Simulation summary

We ran r2SCAN on Ge3Si2C3 in Fmm2 and found that its lattice constant a is 6.696 Å, its lattice constant b is 6.782 Å, its lattice constant c is 9.425 Å, its density is 4.813 g/cm³, its mean distance to the nearest neighbour is 1.993 Å and its mean distance from Si to its 3 nearest neighbours is 1.948 Å.

When HfZr2Cu in P4/mmm is calculated with r2SCAN, the lattice constant a is 3.171 Å and the lattice constant c is 7.949 Å.

When As incorporated on the Ge sublattice (AsGe) (site 2 of 13) in ordered Ge6.5Si0.5C in P1 (1 in 26) is calculated with r2SCAN, the lattice constant a is 3.961 Å, the lattice constant b is 6.516 Å, the lattice constant c is 12.98 Å, the mean distance from the doped site to its 2 nearest neighbours is 2.268 Å and the change in volume per atom is 2.564 %.

In the lab, Sr2ZrMnO6 (Fm-3m) shows a = 7.84 Å (polycrystal, X-ray diffraction). When Sr2ZrMnO6 in Fm-3m is calculated with HSE06 (remark: not the ground state), the lattice constant a is 7.891 Å, the density is 5.642 g/cm³, the mean distance to the nearest neighbour is 2.085 Å and the mean distance from Sr to its 12 nearest neighbours is 2.791 Å.

We ran PBEsol on Ti5Co7 in P-3m1 and found that its lattice constant a is 4.761 Å, its lattice constant c is 7.494 Å, its density is 7.359 g/cm³, its mean distance to the nearest neighbour is 2.436 Å and its shortest distance between two atoms is 2.311 Å.

When Ni incorporated on the Co sublattice (NiCo) (site 7 of 7) in Co7Cu3 in P3m1 (3.57% Ni) is calculated with PBEsol, the lattice constant a is 2.467 Å, the lattice constant c is 20.23 Å, the mean distance from the doped site to its 12 nearest neighbours is 2.447 Å and the change in volume per atom is 0.067 %.

When Mn incorporated on the Fe sublattice (MnFe) (12-fold site) in Fe6Ga2N in P4/mmm (1 in 24) is calculated with r2SCAN, the lattice constant a is 3.766 Å, the lattice constant c is 7.448 Å, the mean distance from the doped site to its 12 nearest neighbours is 2.623 Å and the change in volume per atom is 0.528 %.

We ran r2SCAN on Se incorporated on the P sublattice (SeP) in CaRuFeP2 in I-4m2 (1 in 10) and found that its lattice constant a is 3.928 Å, its lattice constant c is 10.19 Å, its mean distance from the doped site to its 4 nearest neighbours is 2.369 Å and its change in volume per atom is 2.838 %.

When O incorporated on the F sublattice (OF) (site 1 of 3) in cupric hexafluorosilicate (CuSiF6) in P-1 (4.17% O) is calculated with HSE06, the lattice constant a is 4.878 Å, the lattice constant b is 5.054 Å, the lattice constant c is 5.068 Å, the mean distance from the doped site to its 2 nearest neighbours is 1.823 Å and the change in volume per atom is 0.284 %.

We ran PBEsol on vanadium incorporated on the Si sublattice in SiWO5 in C2/c (1 in 4) and found that its lattice constant a is 7.442 Å, its lattice constant b is 7.711 Å, its lattice constant c is 7.355 Å, its mean distance from the doped site to its 4 nearest neighbours is 1.717 Å and its change in volume per atom is 3.283 %.

We ran PBEsol on Rh incorporated on the Co sublattice (RhCo) in Mg2Co3Ga in R-3m (1 in 12) and found that its lattice constant a is 4.890 Å, its lattice constant c is 11.81 Å, its mean distance from the doped site to its 6 nearest neighbours is 2.531 Å and its change in volume per atom is 1.386 %.

Measurements on BaMgTe2O7 (Ama2) find a = 5.558, b = 15.215, c = 7.307 Å (296 K, diffraction, on the paper's own axes). We ran HSE06 on BaMgTe2O7 in Ama2 and found that its lattice constant a is 5.558 Å, its lattice constant b is 15.41 Å and its lattice constant c is 7.304 Å.

As measured, GaS (P63/mmc) has a density of 3.86 g/cm³ (298 K). When gallium(II) sulfide (GaS) in Pnnm is calculated with r2SCAN, the lattice constant a is 5.475 Å, the lattice constant b is 9.136 Å, the lattice constant c is 3.653 Å, the density is 3.700 g/cm³, the mean distance to the nearest neighbour is 2.318 Å and the shortest distance between two atoms is 2.318 Å.

In experiments on SrCuF4 (I4/mcm), a = 5.643, c = 10.672 Å (diffraction). When SrCuF4 in I4/mcm is calculated with r2SCAN, the lattice constant a is 5.660 Å and the lattice constant c is 10.59 Å.

In the lab, Co5BSi2 (I4/mcm) shows a = 8.62, c = 4.25 Å. When Co5BSi2 in I4/mcm is calculated with r2SCAN, the lattice constant a is 8.550 Å, the lattice constant c is 4.343 Å, the density is 7.566 g/cm³, the mean distance to the nearest neighbour is 2.177 Å and the shortest distance between two atoms is 2.156 Å.

We ran r2SCAN on strontium metavanadate (SrV2O6) in C2/m and found that its lattice constant a is 9.293 Å, its lattice constant b is 3.635 Å, its lattice constant c is 7.394 Å, its density is 4.026 g/cm³, its mean distance to the nearest neighbour is 1.802 Å and its β of the conventional cell is 109.4 °.